First-principles data

Formula; Space group; System; Functional; Result; experiment
SrPdCu4; P-6m2; -0.75% biaxial strain in the (0001) plane; hybrid DFT (HSE06); density of states within about 0.2 eV of the Fermi level 0.227 states/eV per atom; -
SiBr4; C2/c; external pressure of 8 GPa; r2SCAN+D3(BJ); calculated smallest direct gap 4.552 eV; -
Cd5SSeTe3; R3m; biaxially strained by +3% in the (0001) plane; DFT (PBEsol); volume 32.1 Å³/atom; -
Li2Ta2SeTe3; P3m1; -; DFT (PBEsol); "density 8.343 g/cm³; mean distance to the nearest neighbour 2.731 Å; lattice constant a 3.641 Å; lattice constant c 14.52 Å; mean distance from the Te site to its 6 nearest neighbours 2.824 Å"; -
Ti2SC MAX phase; -; -; DFT (PBEsol); volume 12.1 Å³/atom; volume 12.49 Å³/atom (diffraction)
Gd2C; R-3m; -; vdW-DF-cx+U; net magnetic moment 5.14 μB/atom; saturation moment per atom 5.2 μB (anti-CdCl2-type layered rhombohedral, single crystal, 2 K, vibrating sample magnetometry)
Ni2PtAl3; Cmmm; -; MACE-MPA-0 (machine-learned potential); formation energy -0.74 eV/atom; -
Al4ZrGeO10; Amm2; -; DFT (PBEsol); mean electron effective mass 0.54 m_e; -